Computed values

Hg(OH)F (P2$_{1}$2$_{1}$2$_{1}$) | HSE06 hybrid DFT | net magnetization 0.0 Bohr magnetons per atom
KNiSbO$_{4}$ (C2) | r2SCAN+U | theoretical minimum direct energy gap 2.74 eV
scandium bismuth oxide (Sc$_{2}$BiO) (P4/nmm), gap: HSE06 | r2SCAN, with independent particles | film thickness required to reach an optical density of 3 at 193 nm 58 nm | film refractive index at 193 nm 1.29 | thin-film extinction coefficient (k) at λ = 193 nm 1.91
Mg14AlBi (P-6m2) | r2SCAN meta-GGA | volume 22 Å³ per atom
tin selenide (Sn$_{2}$Se$_{3}$) (P$\bar{3}$m1) | isotropic Eliashberg theory in r2SCAN | isotropic Eliashberg T$_{c}$ (r2SCAN) 2.7 K
B1 LaP | r2SCAN, at 300 K with vibrations | r2SCAN volume at room temperature including vibrational effects 28.25 Å³ per atom [experiment: volume = 27.18 Å³/atom (diffraction)]
cadmium aluminum bismuth telluride (CdAlBiTe) (Pmn2$_{1}$) | HSE06 hybrid DFT | theoretical minimum direct energy gap 0.71 eV
scandium nitride (Sc$_{5}$N$_{4}$) (I4/m) | r2SCAN meta-GGA | density 4.05 g/cc | energy relative to competing phases 14 meV/atom | cohesive energy E$_{c}$ 6.30 eV/atom | density of states at the Fermi level 0.22 per eV per atom
Ga$_{3}$BO$_{6}$ (Pnma), temperature: 300, mass of: Ga, mass: 52.0 | Boltzmann equation in r2SCAN, with Ga's mass set to 52 | average lattice thermal conductivity at room temperature (BTE, r2SCAN) with the atomic mass of one element changed 5.51 W m-1 K-1 | maximum directional κ$_{L}$ at room temperature from the r2SCAN phonon Boltzmann transport equation with one element's mass modified 6.32 W m-1 K-1 | lattice thermal conductivity along the least conductive direction at room temperature (BTE, r2SCAN, one element's atomic mass modified) 4.78 W m-1 K-1 | κ$_{L}$,max/κ$_{L}$,min at room temperature (r²SCAN, BTE, mass of one element modified) 1.32 | orientationally averaged lattice thermal conductivity κ$_{l}$ at room temperature with monoisotopic elements and mass substitution on one species (Peierls–Boltzmann equation, r2SCAN) 5.60 W m-1 K-1 | r²SCAN BTE mode-averaged phonon linewidth normalized by frequency at room temperature with mass substitution on one element 1.93 %
Tc-Al compound Tc$_{4}$Al$_{11}$ (P$\bar{1}$), (012) slab | r2SCAN meta-GGA | electron work function 4.2 eV
Ba$_{2}$SrTeO$_{6}$ (R$\bar{3}$), gap: HSE06, wavelength: 180, thickness: 500 | r2SCAN with independent particles and HSE06's gap, where absorption reaches 1 per μm (remark: by direct transitions alone, 0.62 eV above the indirect gap) | photon energy at which the absorption coefficient reaches 1 μm⁻¹ 5.90 eV
sodium ruthenium oxide (NaRuO$_{4}$) (I4$_{1}$/a) | r2SCAN meta-GGA | net magnetization 0.0 Bohr magnetons per atom
Li-Y-Ni compound LiY$_{4}$Ni$_{3}$ (I4/mmm) | r2SCAN meta-GGA | volume 20 Å³ per atom
iron arsenide (FeAs$_{2}$) (Pnnm), (001) slab, without spin polarization | r2SCAN meta-GGA | surface energy γ 1.6 J/m2
copper mercury iodide (Cu$_{3}$HgI$_{3}$) (C2/m) | r2SCAN meta-GGA | high-frequency dielectric constant ε$_{∞}$ (r2SCAN) 5.11
Y4ZnSi3 (Pmm2) | r2SCAN meta-GGA | root-mean-square band velocity at E$_{F}$ 3.53 10⁵ m/s | intraband plasma frequency for a-axis polarisation 3.75 eV | unscreened plasma frequency along b 1.92 eV | intraband plasma frequency for c-axis polarisation 1.69 eV
CrVO4-type TiPO4 (Cmcm) | Boltzmann equation in the hybrid HSE06 | relative coherence contribution to the lattice thermal conductivity at room temperature (HSE06) 2.01 % | mean fractional phonon linewidth ⟨Γ/ω⟩ at room temperature from HSE06 1.2 %
barium copper arsenide (BaCu$_{3}$As$_{2}$) (C2/m) | r2SCAN meta-GGA | lowest principal value of ρ$_{e}$-ph at room temperature from the r2SCAN functional 25.04 μΩ cm
zirconium aluminum carbide (Zr$_{5}$Al$_{3}$C) (P6$_{3}$/mcm), (10$\bar{1}$1) slab | r2SCAN meta-GGA | surface energy γ 2.0 J/m2
FeS$_{2}$O$_{6}$ (P$\bar{1}$) | HSE06 hybrid DFT (remark: with a line 85% as strong at 1111 cm⁻¹) | ω of the strongest Raman line (ω > 50 cm⁻¹, HSE06) 303 cm⁻¹
Sc$_{2}$SbO (Pmmn) | isotropic Eliashberg theory in r2SCAN | isotropic Eliashberg T$_{c}$ (r2SCAN) 0.2 K
wurtz-stannite AgCd$_{2}$GaS$_{4}$ | r2SCAN meta-GGA | density 4.70 g/cc | energy relative to competing phases -1 meV/atom | cohesive energy E$_{c}$ 3.17 eV/atom [experiment: density = 4.726 g/cm³ (orthorhombic, X-ray density)]
niobium aluminum carbide (Nb$_{3}$AlC$_{2}$) (P6$_{3}$/mmc) | rev-vdW-DF2 | net magnetization 0.0 Bohr magnetons per atom
palladium aluminum selenide (Pd$_{6}$AlSe$_{2}$) (I4mm) | r2SCAN meta-GGA | net magnetization 0.0 Bohr magnetons per atom